Simulation summary

Task: estimate the HSE06 result for SrCu (R3̄m, #166).
Answer: density of states within about 0.2 eV of the Fermi energy 0.458 states/eV per atom and avg. Fermi velocity vF 5.437 10⁵ m/s

Task: estimate the r²SCAN+D3(BJ) result for C₄H₄N₈ (P2₁/c, #14).
Answer: lattice parameter a 7.417 Å, lattice parameter b 5.254 Å, c-axis length 9.263 Å, volumetric mass density 1.678 g/cm3, average nearest-neighbor distance ⟨dNN⟩ 1.186 Å and lattice angle β of the conventional cell 115.8 degrees
Measurements on it find a = 7.488, b = 5.266 Å (single crystal, 93 K, single-crystal X-ray diffraction, on the paper's own axes).